Simulation summary

HSEsol run on Ba₂AlTaO₆ (Fm3̄m, #225), in the unit cell of Sr₂AlTaO₆ finished: calculated smallest direct gap = 5.163 eV
PBEsol run on Be₂C₃ (Pnnm, #58), uniaxially strained by +3.6% along [010], zero transverse strain finished: calculated smallest direct gap = 2.008 eV
HSE06 run on BaSrHgAs₂ (Cmc2₁, #36) finished: calculated smallest direct gap = 0.689 eV, direction-averaged hole mass mh (harmonic mean) = 0.230 m0
DD-r2SCANH run on h-BN (P63/mmc), +3% shear strain between [1-100] and [0001] finished: calculated smallest direct gap = 7.216 eV [experiment: BN (hexagonal (layered), P63/mmc): smallest direct gap = 6.42 eV (film, 300 K, photocurrent excitation spectroscopy)]
MN15-L run on Mg₅ZnO₆ (P3̄m1, #164), P = 10 GPa finished: calculated smallest direct gap = 4.721 eV
HSE06 run on pseudocubic Si3P4 (P-43m), +0.75% biaxial strain in the (110) plane finished: calculated smallest direct gap = 1.108 eV
GW (G0W0@r2SCAN) run on CsBiSTe (R3m) finished: calculated smallest direct gap = 2.233 eV
PBEsol run on Cu₃Sc₃SeS₅ (P31m, #157), in the unit cell of Cu₃Al₃SeS₅ finished: calculated smallest direct gap = 0.417 eV
HSE06 run on Cu₂InGaTe₄ (I4̄2m, #121) finished: calculated smallest direct gap = 0.807 eV [experiment: Cu2InGaTe4 (alloy, I-42d): band gap = 1.27 eV (film, optical absorption)]
PBEsol run on RbMgAgTe₂ (I4̄m2, #119), uniaxial strain ∥ [001]: -0.5% finished: calculated smallest direct gap = 1.528 eV
AM05 run on MgCd2S2Se (I-4m2), +2.4% biaxial strain in the (001) plane finished: calculated smallest direct gap = 1.390 eV
mTASK run on Ga₂Al₃P₅ (R3m, #160), P = 4 GPa finished: calculated smallest direct gap = 3.298 eV
HSE06 run on RbAcS₂ (P6₃/mmc, #194) finished: calculated smallest direct gap = 3.927 eV, direction-averaged hole mass mh (harmonic mean) = 2.197 m0, Hill-averaged shear modulus GH = 19.54 GPa, isotropic Young's modulus in the Voigt–Reuss–Hill (VRH) scheme = 49.47 GPa, elastic stiffness coefficient c11 = 72.90 GPa, elastic stiffness coefficient c12 = 24.85 GPa
DSH run on MgB2C2 (Pnnm), at 20 GPa finished: calculated smallest direct gap = 2.632 eV
HSE06+D3(BJ) run on ZnTe (P3̄m1, #164) finished: calculated smallest direct gap = 1.743 eV [experiment: ZnTe (zincblende, F-43m): band gap = 2.3 eV]
HSE06 run on CsCaSb (P4/nmm, #129) finished: calculated smallest direct gap = 2.389 eV, direction-averaged hole mass mh (harmonic mean) = 2.083 m0
GW (G0W0@HSE06) run on SrMg₂TeO₆ (R3̄, #148), P = 2.5 GPa finished: calculated smallest direct gap = 6.846 eV
HSE06 run on Ca₂Cu₂PAs (P6̄m2, #187), uniaxially strained by +1.6% along [11̄00], zero transverse strain finished: calculated smallest direct gap = 1.338 eV, strain energy = 2.666 meV/atom, uniaxial stress (+ tensile, − compressive) = 2.695 GPa
HSE06 run on AlGe2Sb (I-42d), on the lattice of GaGe2Sb finished: calculated smallest direct gap = 0.947 eV
HSEsol run on CsRb₂BiF₆ (R3, #146), ε_biax = -1% in the (0001) plane finished: calculated smallest direct gap = 6.232 eV, strain energy = 0.672 meV/atom, half-trace of the in-plane stress tensor (compression negative) = -0.464 GPa
HSE06 run on Cd₃Sc₃Sb₃SeS₂ (Cm, #8) finished: calculated smallest direct gap = 1.325 eV
HSE06 run on MgHgZn₃S₅ (R3m, #160) finished: calculated smallest direct gap = 1.998 eV, direction-averaged hole mass mh (harmonic mean) = 0.545 m0
HSE06 run on ZnCdSn₂P₃As (P1, #1), ε_biax = +2% in the (001) plane finished: calculated smallest direct gap = 0.968 eV, strain energy = 5.581 meV/atom, half-trace of the in-plane stress tensor (compression negative) = 1.766 GPa
PBEsol run on half-Heusler ScPdSb finished: calculated smallest direct gap = 1.200 eV